## Sr2HFCl2 in P-4m2
HSE results
length of lattice vector a: 4.133 Å
unit-cell edge length c: 6.977 Å

## delafossite CuInO2 in R-3m, W substituting for Cu, 1 in 7
r²SCAN results
length of lattice vector a: 3.300 Å
unit-cell edge length c: 17.52 Å
average distance from the dopant site to its 2 nearest neighbors: 1.895 Å
atomic volume change ΔΩ/Ω0: 0.694 %

## Ta5B2Si in Fmmm, In substituting for Si, 1 in 4
r²SCAN results
length of lattice vector a: 8.849 Å
b lattice parameter: 8.847 Å
unit-cell edge length c: 11.63 Å
average distance from the dopant site to its 10 nearest neighbors: 2.778 Å
atomic volume change ΔΩ/Ω0: 1.998 %

## Ta2V3Mo in R-3m
r²SCAN results
length of lattice vector a: 5.096 Å
unit-cell edge length c: 12.34 Å

## AgInSe2 in R-3m, Pb-for-Ag substitution (Pb(Ag)), 14.3% Pb-doped
r²SCAN results
length of lattice vector a: 3.989 Å
unit-cell edge length c: 20.11 Å
average distance from the dopant site to its 6 nearest neighbors: 2.967 Å
atomic volume change ΔΩ/Ω0: 2.394 %

## Ba3Nb4O12 in Im-3m, Sr-for-Ba substitution (Sr(Ba)), on 1 of 6 sublattice sites
r²SCAN results
length of lattice vector a: 8.086 Å
average distance from the dopant site to its 12 nearest neighbors: 2.812 Å
atomic volume change ΔΩ/Ω0: -0.639 %

## Mn12Al23Tl in Amm2
r²SCAN results
remark: not the ground state
length of lattice vector a: 7.520 Å
b lattice parameter: 11.24 Å
unit-cell edge length c: 12.15 Å

## EuLaI4 in C2/c
GGA-PBEsol results
length of lattice vector a: 10.04 Å
b lattice parameter: 14.48 Å
unit-cell edge length c: 7.449 Å
experiment: b = 14.791 Å (single crystal, 293 K, single-crystal X-ray diffraction, on the paper's own axes)

## HfTi7Al2N6 in P3m1, B-for-N substitution (B(N)) (site 1 of 6), 16.7% B-doped
r²SCAN results
length of lattice vector a: 3.036 Å
unit-cell edge length c: 23.80 Å
average distance from the dopant site to its 6 nearest neighbors: 2.179 Å
atomic volume change ΔΩ/Ω0: 2.750 %

## In2S2Te in I41md
r²SCAN results
length of lattice vector a: 7.626 Å
unit-cell edge length c: 11.08 Å

## AuCoF6, two-dimensional structure
r²SCAN results
length of lattice vector a: 4.888 Å
b lattice parameter: 5.377 Å
geometric thickness (center to center of the outermost atoms): 3.115 Å

## Ca2Au4AgAl3 in C222, In substituting for Al (5-fold site), 1 in 9
r²SCAN results
length of lattice vector a: 6.209 Å
b lattice parameter: 6.152 Å
unit-cell edge length c: 10.96 Å
average distance from the dopant site to its 5 nearest neighbors: 2.763 Å
atomic volume change ΔΩ/Ω0: 1.531 %

## Ti5Al2C3 MAX phase, Sn-for-Al substitution (Sn(Al)), on 1 of 8 sublattice sites
r²SCAN results
length of lattice vector a: 3.072 Å
unit-cell edge length c: 48.55 Å
average distance from the dopant site to its 12 nearest neighbors: 2.996 Å
atomic volume change ΔΩ/Ω0: 0.628 %

## In2GaAl3P6 in C2, Mg-for-In substitution (Mg(In)) (site 1 of 2), on 1 of 6 sublattice sites
r²SCAN results
length of lattice vector a: 5.573 Å
b lattice parameter: 17.04 Å
unit-cell edge length c: 5.569 Å
average distance from the dopant site to its 4 nearest neighbors: 2.507 Å
atomic volume change ΔΩ/Ω0: -0.333 %

## Y3MoO6 in R-3, Ti-for-Y substitution (Ti(Y)), 8.33% Ti-doped
r²SCAN results
remark: doubtful
length of lattice vector a: 9.431 Å
unit-cell edge length c: 10.80 Å
average distance from the dopant site to its 6 nearest neighbors: 2.132 Å
atomic volume change ΔΩ/Ω0: -1.922 %

## HfTi6Sn4 in R-3m
r²SCAN results
length of lattice vector a: 5.693 Å
unit-cell edge length c: 22.48 Å

## AgCNS in Pnnm, Se-for-S substitution (Se(S)), on 1 of 16 sublattice sites
HSE results
length of lattice vector a: 7.218 Å
b lattice parameter: 11.49 Å
unit-cell edge length c: 4.284 Å
mean dopant–nearest-neighbour distance: 1.815 Å
atomic volume change ΔΩ/Ω0: 0.771 %

## Cu5Al11 in P4mm, Cd-for-Al substitution (Cd(Al)) (site 7 of 7), 4.55% Cd-doped
r²SCAN results
length of lattice vector a: 3.887 Å
unit-cell edge length c: 15.37 Å
average distance from the dopant site to its 12 nearest neighbors: 2.799 Å
atomic volume change ΔΩ/Ω0: 1.026 %

## HfCuGaAl in Pmmm, In-for-Ga substitution (In(Ga)), on 1 of 8 sublattice sites
r²SCAN results
length of lattice vector a: 3.978 Å
b lattice parameter: 3.960 Å
unit-cell edge length c: 4.042 Å
average distance from the dopant site to its 12 nearest neighbors: 2.870 Å
atomic volume change ΔΩ/Ω0: 1.438 %

## tetradymite-type Bi2Te2Se in R-3m, Si-for-Bi substitution (Si(Bi)), on 1 of 14 sublattice sites
r2SCAN+D3(BJ) results
length of lattice vector a: 4.276 Å
unit-cell edge length c: 30.85 Å
average distance from the dopant site to its 6 nearest neighbors: 2.946 Å
atomic volume change ΔΩ/Ω0: -1.694 %

## TaIrSi in Pnma
r²SCAN results
length of lattice vector a: 6.398 Å
b lattice parameter: 3.782 Å
unit-cell edge length c: 7.275 Å
experiment: a = 6.381, b = 3.787, c = 7.268 Å (diffraction, on the paper's own axes)

## TiNiPt2Al2 in Pm
r²SCAN results
length of lattice vector a: 3.864 Å
b lattice parameter: 3.918 Å
unit-cell edge length c: 5.922 Å
density ρ: 10.79 g/cm^3
nearest-neighbor distance averaged over all atoms: 2.567 Å
mean interatomic distance between nickel and its 12 nearest neighbouring atoms: 2.698 Å

## La3Pd2CuAl3 in P-62m
r²SCAN results
length of lattice vector a: 7.362 Å
unit-cell edge length c: 4.187 Å
density ρ: 6.541 g/cm^3
nearest-neighbor distance averaged over all atoms: 2.850 Å
shortest interatomic distance: 2.650 Å

## Ta3Nb2VC6 in P3m1, Sc-for-Ta substitution (Sc(Ta)) (site 2 of 3), on 1 of 12 sublattice sites
r²SCAN results
length of lattice vector a: 3.136 Å
unit-cell edge length c: 15.29 Å
average distance from the dopant site to its 6 nearest neighbors: 2.257 Å
atomic volume change ΔΩ/Ω0: 0.283 %

## Mg2PtGaO6 in R3, Si-for-Ga substitution (Si(Ga)), on 1 of 4 sublattice sites
r²SCAN results
length of lattice vector a: 5.077 Å
unit-cell edge length c: 13.45 Å
average distance from the dopant site to its 6 nearest neighbors: 1.844 Å
atomic volume change ΔΩ/Ω0: -1.852 %

## zircon LuVO4
r²SCAN results
length of lattice vector a: 7.016 Å
unit-cell edge length c: 6.215 Å
experiment: a = 7.024, c = 6.232 Å (zircon type)

## SrCuCrS3 in P21/m, F-for-S substitution (F(S)) (next to 3 Cr), 8.33% F-doped
r²SCAN results
length of lattice vector a: 7.484 Å
b lattice parameter: 3.775 Å
unit-cell edge length c: 8.393 Å
average distance from the dopant site to its 3 nearest neighbors: 2.406 Å
atomic volume change ΔΩ/Ω0: -0.949 %

## BaYCo4P4 in P4/mmm
GGA-PBEsol results
length of lattice vector a: 3.715 Å
unit-cell edge length c: 10.96 Å
density ρ: 6.432 g/cm^3
nearest-neighbor distance averaged over all atoms: 2.375 Å
shortest interatomic distance: 2.200 Å

## Hg2Zn3SeTe4 in Cm
r²SCAN results
length of lattice vector a: 7.610 Å
b lattice parameter: 4.394 Å
unit-cell edge length c: 18.13 Å

## ZrS2IBr in P-1
HSE06+D3 results
length of lattice vector a: 6.946 Å
b lattice parameter: 7.024 Å
unit-cell edge length c: 7.497 Å
density ρ: 4.091 g/cm^3
nearest-neighbor distance averaged over all atoms: 2.464 Å
average layer-to-layer distance: 6.850 Å

## Sr2AuZn4Ge3 in C222, K-for-Sr substitution (K(Sr)), on 1 of 6 sublattice sites
r²SCAN results
length of lattice vector a: 6.087 Å
b lattice parameter: 6.141 Å
unit-cell edge length c: 10.83 Å
average distance from the dopant site to its 16 nearest neighbors: 3.398 Å
atomic volume change ΔΩ/Ω0: 0.409 %

## Mn2CoSn in F-43m
r²SCAN results
remark: doubtful: the run may have ended in a false, metastable or unconverged electronic or spin state
length of lattice vector a: 6.204 Å
experiment: a = 6.059 Å (polycrystal, powder XRD)